Calculated properties

| Compound | Symmetry | Case | Theory | Remark | Theoretical band gap [eV] | expt. |
|---|---|---|---|---|---|---|
| lithium perchlorate | No. 62 | - | rVV10 | - | 5.5 | - |
| Ag7PbP3S12 | No. 14 | single point on the r2SCAN geometry | G0W0 from r2SCAN | - | 2.8 | Ag7PbP3S12 (monoclinic): band gap 2.09 eV |
| K4Nb2S11 | Pca21 | - | vdW-DF-cx | - | 1.4 | - |
| Mg2GeSe4 | Pnma | on the r2SCAN structure | LAK | - | 2.2 | band gap 2.02 eV (orthorhombic, single crystal) |
| delafossite silver indium oxide | No. 166 | single point on the r2SCAN geometry | G0W0 from r2SCAN, plus r2SCAN's shift by spin-orbit coupling | - | 1.8 | band gap 2.1 eV (3-layer polytype, powder, diffuse reflectance) |
| RbBiGeS4 | No. 14 | - | r2SCANh | - | 2.9 | RbBiGeS4 (monoclinic): band gap 2.23 eV |
| TlAsS2 | P21/c | - | BLYP | it relaxed far from the starting structure | 1.8 | band gap 1.8 eV (lorandite) |
| RbPb2Br5 | No. 140 | cell and ions relaxed in r2SCAN+rVV10 | G0W0 from HSE06 | - | 4.9 | optical gap 3.42 eV (polarized optical absorption edge) |
| EuF2 | Fm-3m | - | PBE0 | - | 3.3 | - |
| NaCl-type barium sulphide | - | - | PBE0 | - | 3.8 | band gap 3.8 eV (rock salt) |
| KZn4(BO3)3 | No. 13 | - | DFT (PBE) | - | 2.8 | - |
| rutile zinc difluoride | - | - | revTPSS | - | 3.6 | band gap 7.0 eV |